CsScBr3 (space group P63/mmc) / r2SCAN meta-GGA / density 4.17 g/cm³ / energy above competing phases 3 meV/atom / cohesive energy 3.68 eV/atom / states at Fermi level 0.39 per eV per atom
CoF3 (space group R-3c, No. 167) / r2SCAN+rVV10 / volume 11 Å³ per atom [experiment: volume 12.09 Å³/atom (diffraction)]
Ra2SrP2 (space group P-3m1, No. 164) / HSEsol / net moment 0.0 μB per atom
SrLaCuFeO5 (space group Pmmm, No. 47) / r2SCAN meta-GGA / density 6.18 g/cm³ / energy above competing phases 29 meV/atom / cohesive energy 5.55 eV/atom
ScCo3BeB (space group P6/mmm, No. 191) / r2SCAN meta-GGA / net moment 0.3 μB per atom
Ti3GaB2 (space group Pmmm) / r2SCAN meta-GGA / largest atomic moment 0.58 μB / magnetisation 0.05 T / size of the spin polarisation at Fermi level 10 % / lead of parallel spins over the best other order 0.0 meV per magnetic atom
ScTiN2 (space group R-3m, No. 166) / r2SCAN meta-GGA / energy of formation -2.1 eV per atom
NiAs-type IrSn / DFT (PBE) / energy above competing phases 1 meV/atom / cohesive energy 5.45 eV/atom
KU2O6 (space group P4/nmm, No. 129) / r2SCAN meta-GGA / energy of formation -3.2 eV per atom
NaRu2Si2 (space group I4/mmm, No. 139) / r2SCAN meta-GGA / volume 16 Å³ per atom
ScNbCo4Be2 (space group P4/mmm, No. 123) / r2SCAN meta-GGA / largest atomic moment 0.90 μB / magnetisation 0.00 T / size of the spin polarisation at Fermi level 0.0 % / lead of parallel spins over the best other order -15 meV per magnetic atom
Rb2NaVCl6 (space group Fm-3m, No. 225) / r2SCAN+rVV10 / calculated least direct gap 0.98 eV
NaInSe2 (space group R-3m, No. 166) / HSE06 hybrid DFT / net moment 0.0 μB per atom
LiV2F6 (space group R3, No. 146) / r2SCAN+U / volume 12 Å³ per atom
(N2S3)(AsF6)2 (space group C2, No. 5) / r2SCAN+D4 / density 3.04 g/cm³ / energy above competing phases 104 meV/atom
Hg3SeS3 (space group P-1) / r2SCAN+rVV10 / energy of formation -0.1 eV per atom